| Crystal | Symmetry | Case | Method | Remark | Result | measured |
|---|---|---|---|---|---|---|
| w-BN | #186 | - | PBE+D3 | - | ⟨ε$_∞$⟩ 4.545 | BN (F-43m): electronic permittivity 4.5 |
| intermetallic Nb$_2$VW$_3$ | #65 | - | DFT-r2SCAN | - | calculated bandgap 0.00 eV | - |
| InCuP$_2$Se$_6$ | #163 | -0.75% biaxial strain in the (0001) plane | PBE+D3(BJ) | - | energy difference ΔE with respect to the unstrained lattice 1.009 meV/atom; ⟨σ$_∥$⟩ (tension positive) -0.916 GPa | - |
| indium aluminum antimonide In$_3$Al$_2$Sb$_5$ | #119 | - | DFT-PBE | - | volume 33.8 Å³ per atom | - |
| NiPdGeSi | #6 | +4.5% biaxial strain in the (001) plane | DFT-PBE | - | volume 15.0 Å³ per atom | - |
| PbSi$_4$C$_5$ | #82 | - | DFT-PBEsol | without LO-TO splitting | highest phonon wavenumber at q = 0 (without LO–TO splitting) 808 cm-1 | - |
| intermetallic RhCuAl$_4$ | #123 | - | DFT-PBEsol | - | heat of formation -0.36 eV/atom | - |
| CdY$_2$S$_4$ thiospinel | - | at 0.5 GPa | r²SCAN+D3(BJ)-ATM | - | ε$_s$ 12.7 | - |
| W2Mo2Se7Te | P3m1 | - | vdW-DF-C09 | - | harmonic mean of the directional hole effective masses 1.466 m_e | - |
| In$_2$SeS | #187 | - | PBE+D3(BJ) | - | electron band mass 0.09 m_e | - |
| BaTiO3 | Amm2 | +0.75% biaxial strain in the (010) plane | DFT-PBEsol | doubtful | harmonic mean of the directional hole effective masses 1.209 m_e | - |
| ZrCrN2 | R-3m | - | DFT-PBEsol | - | heat of formation -1.25 eV/atom | - |
| WSSe | #187 | P-6m2 order with 5% unlike pairs | MACE-MPA-0+D3(BJ) (machine-learned potential) | - | ΔE relative to the P3m1 configuration -1.230 meV/atom | - |
| tungsten molybdenum sulfide WMoS$_4$ | #51 | at 1 GPa | DFT-HSE06 | - | calculated min. direct gap 2.006 eV | WMoS4 (alloy, P63/mmc) at ambient pressure: smallest direct gap 1.92 eV (80 K, reflectance) |
| tantalum arsenide TaAs | #194 | - | DFT-PBE | - | calculated density 12.11 g/cm3; nearest-neighbor distance averaged over all atoms 2.636 angstrom; cell parameter a 3.383 angstrom; unit-cell parameter c 7.080 angstrom; d$_{min}$(Ta–any atom) 2.636 angstrom | - |
| OsNi2Si | Fm-3m | on the lattice of MnNi2Si | SevenNet-l3i5 (machine-learned potential) | - | elastic stiffness coefficient c$_{11}$ 185.8 GPa; elastic stiffness coefficient c$_{12}$ 290.6 GPa; elastic stiffness coefficient c$_{44}$ -169.9 GPa | - |